Computed values

[r2SCAN] KNi3HgS2 (R-3m, #166): theoretical density = 5.46 g/cm³, formation energy ΔE_cp relative to the most competing phases = 37 meV atom⁻¹, cohesive energy (E_coh) = 3.55 eV/atom, electronic DOS g(E_F) = 0.41 per eV per atom
[r²SCAN, harmonic] gallium oxide (Ga2O3) (Cc, #9): lowest Γ-point optical phonon frequency (r2SCAN, negative if imaginary) = 67 cm-1, frequency of the top phonon branch at Γ at the r2SCAN level, ignoring LO-TO splitting = 774 cm-1, lowest r2SCAN vibrational frequency among modes that double the unit cell (negative for an imaginary mode) = 40 cm-1, largest imaginary phonon frequency (r2SCAN, given as negative, 0 if none) = 0 cm-1, maximum phonon frequency (r2SCAN) = 784 cm-1, average phonon frequency (r2SCAN) = 389 cm-1 [expt.: Ga2O3 (monoclinic beta, C2/m): highest zone-centre phonon = 766.7 cm⁻¹ (single crystal, 300 K, Raman scattering)]
[r2SCAN] ordered PtSe0.25S0.75 (I-42m, #121): magnetic moment = 0.00 μ_B/atom
[isotropic Eliashberg theory in PBEsol] AcOsN3 (Pm-3m, #221): isotropic Migdal–Eliashberg critical temperature = 3.5 K
[r2SCAN] PbTiS2 (R-3m, #166): formation energy per atom = -1.19 eV/atom
[HSE06+D3] WMoSe4 (P-6m2): formation energy per atom = -0.65 eV/atom
[HSE06] Sc2Sn3S7 (C2/m, #12): theoretical direct gap E_g^dir = 1.94 eV
[an independent-particle absorption spectrum (r²SCAN, shifted to HSE06's gap)] Ga3Nb3Si2O13 (P-62m, #189): birefringence Δn at 589 nm = 0.215, real part of the complex refractive index at 589 nm = 2.44, theoretical offset of the absorption edge above E_g = 0.57 eV
[r2SCAN] Bi2TeO6 (Cmce, #64): m_e* = 0.49 m_0
[r²SCAN+rVV10] CuIn2S3I (Cm, #8): formation energy per atom = -0.62 eV/atom
[r2SCAN] Mg5BeP4 (P-3m1, #164): magnetic moment = 0.00 μ_B/atom
[r2SCAN] thorium oxyselenide (ThOSe) (P4/nmm, #129): theoretical bandgap = 1.24 eV [expt.: band gap = 1.65 eV (single crystal, single-crystal optical absorption)]
[r2SCAN] CaNb2B6 (P6/mmm): width of the photon-energy range with indefinite permittivity = 0.00 eV, chroma in the L*a*b* color space = 3, CIE 1976 lightness (L*) = 76, a* = -1, CIE b* = -3, minimum ħω_p over polarizations = 2.45 eV
[r²SCAN+rVV10] NaInBr2 (Cmcm, #63): mean atomic volume = 28.9 Å^3/atom
[r2SCAN] LuMgPd2 (Fm-3m, #225): spectrally averaged (700–1350 nm) volume-normalised absorption of a small nanosphere in water = 1.6 μm² per μm³, spectrally averaged (400–700 nm) volume-normalised absorption of a small nanosphere in water = 43.0 μm² per μm³
[r2SCAN] schafarzikite (FeSb2O4): formation energy per atom = -1.38 eV/atom